{"compound": "ordered Ga0.5Al0.5P0.5As0.5", "space_group": "P3m1", "system": "under biaxial strain of +1.5% in the (0001) plane", "method": "MS2", "mean atomic volume [A^3/atom]": 22.2}
{"compound": "Mo3ReS8", "space_group": "Imm2", "method": "r2SCAN+D3(BJ)", "density of electronic states g(E) within roughly 0.4 eV on either side of the Fermi level [states/eV per atom]": 0.254}
{"compound": "CoSbTe", "space_group": "Pmn21", "system": "on the lattice of IrSbTe", "method": "DFT (r2SCAN)", "optical reflectance for 589 nm light [%]": 55.31, "n at 589 nm": 4.697, "absorption index k at 589 nm": 3.096, "n at 193 nm": 1.284, "absorption index k at 193 nm": 1.923}
{"compound": "β-SnCsBr3", "system": "under biaxial strain of -1.5% in the (001) plane", "method": "DFT (r2SCAN)", "calculated electronic band gap [eV]": 0.74}
{"compound": "Cs2CdSnTeSe3", "space_group": "Cm", "system": "on the lattice of Cs2ZnSnTeSe3", "method": "DFT (r2SCAN)", "orientationally averaged effective hole mass (harmonic average) [m_0]": 0.638}
{"compound": "Ta3Mo4", "space_group": "I4/mmm", "method": "PET-OMat-S (machine-learned potential)", "B0 [GPa]": 228}
{"compound": "ordered In0.5Al0.5As0.5Sb0.5", "space_group": "Pmc21", "system": "in the InAlPSb lattice", "method": "DFT (PBEsol)", "B0 [GPa]": 70}
{"compound": "ordered In0.4Al0.6P0.2As0.8", "space_group": "Imm2", "method": "HSE03", "calculated electronic band gap [eV]": 1.69}
{"compound": "NpI3", "space_group": "P63/m", "method": "PBEsol+U", "remark": "not the ground state", "mean atomic volume [A^3/atom]": 36.9}
{"compound": "Ir7V", "space_group": "P-6m2", "method": "hybrid DFT (HSE06)", "calculated electronic band gap [eV]": 0.00}
{"compound": "Ir2MnGe", "space_group": "Fm-3m", "system": "in the ZnIr2Ge lattice", "method": "DFT (PBEsol)", "density of electronic states g(E) within roughly 0.2 eV on either side of the Fermi level [states/eV per atom]": 0.593, "average Fermi velocity [10⁵ m/s]": 3.234, "degree of spin polarisation around EF [%]": 10.94, "elastic modulus C11 [GPa]": 203.9, "elastic modulus C12 [GPa]": 291.1, "elastic modulus C44 [GPa]": 106.7}
{"compound": "C14H24Ge2", "space_group": "C2/m", "method": "r2SCAN+D3(BJ)-ATM+SOC", "remark": "doubtful", "orientationally averaged effective hole mass (harmonic average) [m_0]": 2.717}
{"compound": "ordered Ba0.5Ca1.5Pd3Cu", "space_group": "R3m", "method": "r2SCAN+rVV10", "density of electronic states g(E) within roughly 0.4 eV on either side of the Fermi level [states/eV per atom]": 0.372}
{"compound": "GeIrF6", "space_group": "R-3", "method": "hybrid DFT (HSE06)", "remark": "doubtful: it includes the strain energy of another functional's geometry", "formation enthalpy [eV atom⁻¹]": -1.75}
{"compound": "Zn3Ca2S3Te2", "space_group": "R3m", "method": "hybrid DFT (HSE06)", "formation enthalpy [eV atom⁻¹]": -1.19}
{"compound": "SnHf2", "space_group": "I4/mcm", "method": "PET-OMAD-S (machine-learned potential)", "remark": "without LO-TO splitting", "top zone-centre optical mode [1/cm]": 251}
{"compound": "Al2F3", "space_group": "C2/m", "system": "in the In2F3 lattice", "method": "hybrid DFT (HSE06)", "strong optical absorption onset E_onset at 10 μm⁻¹ [eV]": 1.604, "optical reflectance for 589 nm light [%]": 59.42, "n at 589 nm": 1.127, "absorption index k at 589 nm": 2.566, "n at 193 nm": 1.501, "absorption index k at 193 nm": 0.727}
{"compound": "CuGaTe2", "space_group": "P-4m2", "method": "DFT (PBEsol)", "mean atomic volume [A^3/atom]": 26.9}
{"compound": "Ga3Rh4Zr", "space_group": "R-3m", "system": "under biaxial strain of +1% in the (0001) plane", "method": "PET-MAD-S 1.6 (machine-learned potential)", "elastic strain energy [meV/atom]": 2.357, "⟨σ∥⟩ (tension positive) [GPa]": 2.565}
{"compound": "YOF", "space_group": "P63/mmc", "experiment": "YOF (R-3m): band gap = 7.2 eV (powder)", "method": "hybrid DFT (HSE06)", "calculated Eg^dir [eV]": 5.683}
{"compound": "GaCoFe", "space_group": "I4mm", "method": "DFT (PBEsol)", "density of electronic states g(E) within roughly 0.2 eV on either side of the Fermi level [states/eV per atom]": 0.729, "average Fermi velocity [10⁵ m/s]": 3.279, "degree of spin polarisation around EF [%]": -38.88, "GH [GPa]": 60.94, "E_Hill [GPa]": 163.2, "elastic modulus C11 [GPa]": 191.4}
{"compound": "alpha-Ta2C", "space_group": "P-3m1", "system": "under biaxial strain of -4.5% in the (10-10) plane", "method": "DFT (r2SCAN)", "remark": "doubtful", "average Fermi velocity [10⁵ m/s]": 4.512}
{"compound": "Lu3LaAs4", "space_group": "Cmmm", "method": "DFT (PBEsol)", "mean atomic volume [A^3/atom]": 23.7}
{"compound": "AgNi2S4", "space_group": "P2/m", "system": "under biaxial strain of -1.6% in the (001) plane", "method": "DFT (PBEsol)", "mean atomic volume [A^3/atom]": 16.3}